DFT-r2SCAN gives KCr3Si2O9 (No. 194) a volume per atom of 12.2 Å³/atom.
r2SCAN+U predicts that rubidium ferrite (No. 136) has a volume per atom of 22.0 Å³/atom. Measurements on RbFeO2 (Pbca) find a volume of 16.86 Å³/atom (298 K, diffraction).
r2SCAN+rVV10 predicts that FeSc2RuTe6 (R-3) has a volume per atom of 25.8 Å³/atom.
DFT-r2SCAN predicts that Co3Zn (No. 225) has a volume per atom of 11.3 Å³/atom.
DFT-r2SCAN gives VZnC (No. 12) a volume per atom of 10.8 Å³/atom.
r2SCAN+rVV10 predicts that CuIn3Te5 (No. 8) has a volume per atom of 32.1 Å³/atom.
DFT-r2SCAN gives Cu2Ti2O5 (No. 12) a volume per atom of 11.8 Å³/atom.
DFT-r2SCAN gives LiSc2TaO6 (No. 31) a volume per atom of 11.6 Å³/atom.
DFT-r2SCAN predicts that TiCu3Au2 (No. 63) has a volume per atom of 14.3 Å³/atom.
DFT-r2SCAN gives MgPdCu (No. 156) a volume per atom of 14.4 Å³/atom.
r2SCAN+rVV10 gives ZnGaSe2 (I-42m) a volume per atom of 24.8 Å³/atom.
r2SCAN+U gives AlVO2(BO3) (No. 14) a volume per atom of 10.8 Å³/atom.
DFT-r2SCAN gives Ta4N (No. 139) a volume per atom of 15.4 Å³/atom.
DFT-r2SCAN predicts that K8MnGa4Al3O16(OH)4 (No. 1) has a volume per atom of 14.2 Å³/atom.
r2SCAN+rVV10 gives CdAuCF6 (No. 4) (spin polarisation off) a volume per atom of 13.6 Å³/atom.
r2SCAN+rVV10 predicts that Nb2RuTe6 (No. 12) has a volume per atom of 26.5 Å³/atom.